Simulation summary

When B1 CdTe is calculated with PET-OMat-S (machine-learned potential), the volume is 28.9 Å3/atom. Measurements on CdTe (F-43m) find a volume of 34.01 Å³/atom (diffraction).
When Rb2SiF6 (Fm-3m) is calculated with DFT (PBEsol), the Poisson's ratio (Voigt–Reuss–Hill average) is 0.312, the polycrystalline longitudinal sound velocity is 3.052 km/s, the transverse acoustic velocity vT in polycrystalline form is 1.596 km/s and the θD^el is 209.0 K.
We ran PET-OMAD-S (machine-learned potential) on Ca3NSb (Pm-3m) (+1.6% uniaxial strain along [001]) and found that its volume is 22.4 Å3/atom. Experimentally, unstrained Ca3NSb (Pm-3m) has a volume of 22.87 Å³/atom (diffraction).
When B2NP (P3m1) (+3.6% shear strain between [11-20] and [1-100]) is calculated with DFT (PBEsol), the average nearest-neighbor distance is 1.675 Å, the smallest first-neighbour distance of boron is 1.590 Å and the maximum first-shell bond length around boron is 1.783 Å.
When ZrSiC2 (#160) is calculated with DFT (PBEsol), the volume is 13.1 Å3/atom.
When B1 NbC (at a pressure of 7.5 GPa) is calculated with DFT (PBEsol), the volume is 10.8 Å3/atom. Measurements on NbC (Fm-3m) at ambient pressure find a volume of 11.16 Å³/atom (diffraction).
We ran DFT (PBEsol) on ZnO (#216) (+2.4% (001) biaxial strain) and found that its theoretical energy gap is 0.47 eV. Experimentally, unstrained ZnO (zinc blende, F-43m) has a band gap of 3.27 eV.
We ran r2SCAN meta-GGA on stishovite (SiO2) (P42/mnm) and found that its volume is 7.8 Å3/atom. In experiments on it, the volume is 7.77 Å³/atom (300 K, diffraction).